orthorhombic HfTiN [Pmn21] by PET-OMat-S (machine-learned potential) → volume per atom 14.0 Å3/atom
cubic BaFeO3 [Pm-3m] by DFT-LDA → volume per atom 11.3 Å3/atom; vs experimental value: BaFeO3 (R3m): volume = 13.08 Å³/atom (293 K, diffraction)
trigonal Ge2SbGaTeSe4 [P3m1] by rVV10 → volume per atom 25.9 Å3/atom
Hf4CN3 [Pm-3m] by DFT (PBE) → volume per atom 12.0 Å3/atom
triclinic NaAg4Cl5 [P-1] by MACE-MPA-0 (machine-learned potential) → volume per atom 22.4 Å3/atom
orthorhombic HfTa2C3 [Immm] by PET-OMat-S (machine-learned potential) → volume per atom 11.6 Å3/atom
tetragonal Li4Cd2SnPd [P4/mmm] by MACE-MPA-0 (machine-learned potential) → volume per atom 17.3 Å3/atom
tetragonal Sn3Ge [P-4m2] by r2SCAN+rVV10 → volume per atom 31.7 Å3/atom
trigonal Cd2SeTe [P3m1] by bond-order (force field) → volume per atom 30.7 Å3/atom
rhombohedral PbSiGe2 [R3m] by PET-OMat-S (machine-learned potential) → volume per atom 27.3 Å3/atom
trigonal beryllium chloride [P-3m1] by PET-OMat-S+D3(BJ) (machine-learned potential) → volume per atom 17.3 Å3/atom; vs experimental value: BeCl2 (Ibam): volume = 22.58 Å³/atom (diffraction)
trigonal PtSeTe [P3m1] by PET-MAD-S 1.6 (machine-learned potential) (remark: doubtful: it relaxed to a cell whose proportions differ from the given one's by over 8%) → volume per atom 24.2 Å3/atom
O'3-NaNiO2 [C2/m] by DFT (PBEsol) → volume per atom 9.8 Å3/atom; vs experimental value: volume = 9.98 Å³/atom (diffraction)
Ag2BrI [P4mm] by GFN1-xTB (tight binding) → volume per atom 29.3 Å3/atom
trigonal K2Pb2PSb [P3m1] by DFT (PBE) → volume per atom 36.1 Å3/atom
monoclinic GaAlAsSb [Cm] by DFT (PBE) → volume per atom 26.7 Å3/atom
CuInP2Se6 [P-31c] by PET-OMat-S+D3(BJ) (machine-learned potential) → volume per atom 22.9 Å3/atom
monoclinic Y2Sc2AlInN6 [P2/m] by MACE-MPA-0 (machine-learned potential) → volume per atom 12.4 Å3/atom
AlIn2GaO6 [R3] by MACE-MPA-0+D3(BJ) (machine-learned potential) → volume per atom 10.8 Å3/atom
cubic Mg3ZnO4 [Pm-3m] by r2SCAN meta-GGA → volume per atom 9.4 Å3/atom
rhombohedral scandium aluminate [R32] by DFT (PBE) → volume per atom 10.3 Å3/atom; vs experimental value: ScAlO3 (Pnma): volume = 9.30 Å³/atom (293 K, diffraction)
PtPdGeSi [Pmn21] by MACE-MPA-0 (machine-learned potential) → volume per atom 15.8 Å3/atom
tetragonal LaBi2Pb [P4/mmm] by DFT-LDA → volume per atom 29.4 Å3/atom
monoclinic Sn6Ge3Pb2Si [C2] by PET-OMat-S (machine-learned potential) → volume per atom 32.8 Å3/atom